Task: estimate the r²SCAN result for tetragonal Ca2PuRu2 (I4/mmm).
Answer: largest atom-resolved magnetic moment 4.35 μB, μ_0M_s 0.33 T, absolute value of the spin polarization at E_F 31 % and energy of the lowest non-ferromagnetic order relative to the ferromagnetic state 7 meV per magnetic atom

Q: What does r²SCAN give for orthorhombic Ge2SiO6 (Ibam)?
A: The ion-clamped dielectric constant (r²SCAN) is 2.49.

Task: estimate the the study of doping limits (r2SCAN, against HSE06's band edges) result for perovskite barium tin oxide.
Answer: p-type doping limit above the VBM 0.80 eV and n-type doping limit below the conduction band minimum -1.69 eV

Task: estimate the HSE06 result for triclinic Ba17GaCr12S36 (P1) (remark: the magnetic order is undecided).
Answer: largest atom-resolved magnetic moment 2.94 μB, μ_0M_s 0.04 T and energy of the lowest non-ferromagnetic order relative to the ferromagnetic state -20 meV per magnetic atom

Task: estimate the r2SCAN+rVV10 result for orthorhombic mercury hydroxyfluoride (P2_12_12_1).
Answer: bulk modulus K 48 GPa

Task: estimate the optB86b-vdW result for trigonal BiSiTe3 (P-31m).
Answer: theoretical min. direct gap 0.62 eV
As measured, BiSiTe3 (R-3) has a band gap of 0.25 eV (infrared absorption edge).

Task: estimate the r²SCAN result for the He_i defect in rhombohedral Hf8C4N (R-3m).
Answer: binding energy (BE) of one additional He atom -2.49 eV, volume occupied by a single inserted He atom 5.1 Å³ and Δμ_tot of the cell upon incorporation of a single He atom 0.00 μB

Task: estimate the r²SCAN result for the tetragonal Co4Pt5 (301) surface (I4/mmm).
Answer: work function 5.2 eV